trigonal Mg3Bi2 was studied in SevenNet-l3i5+D3(BJ) (machine-learned potential), where its volume equals 28 Å³/atom. In7PAs6 (space group R3, no. 146) was studied in DFT (r2SCAN), where its volume equals 28 Å³/atom. KGaSe2 (space group I-42d, no. 122) (biaxial ε∥ = +1.6%, (001) plane) was studied in DFT (r2SCAN), where its volume equals 29 Å³/atom. SnSi5 (space group P3m1, no. 156) was studied in WC, where its volume equals 22 Å³/atom. Within PET-OMat-S (machine-learned potential), ReW2O9 (space group P-3m1, no. 164) (-3% uniaxial strain parallel to [11-20]) is found to have a volume of 14 Å³/atom. Within DFT-PBEsol, TiMo (space group Pm-3m, no. 221) is found to have a volume of 15 Å³/atom. Within revPBE, Ti (space group Im-3m, no. 229) is found to have a volume of 18 Å³/atom. Measurements on it find a volume of 17.68 Å³/atom (298 K, diffraction). Within rigid-ion Morse (force field), Mg4GeSiO8 (space group P3m1) is found to have a volume of 11 Å³/atom. Within SevenNet-l3i5 (machine-learned potential), Ga4P3As (space group Amm2, no. 38) is found to have a volume of 21 Å³/atom. Within MACE-MPA-0 (machine-learned potential), GeSi6C6Sn (space group R3m, no. 160) (-1% uniaxial strain parallel to [11-20]) (remark: doubtful) is found to have a volume of 12 Å³/atom. Within DFT-PBE, ZrTiMo2Si4 (space group Pmm2, no. 25) is found to have a volume of 16 Å³/atom. Zn7S4Se3 (space group R3m, no. 160) (biaxial ε∥ = +2.4%, (0001) plane) was studied in Stillinger-Weber (force field), where its volume equals 22 Å³/atom.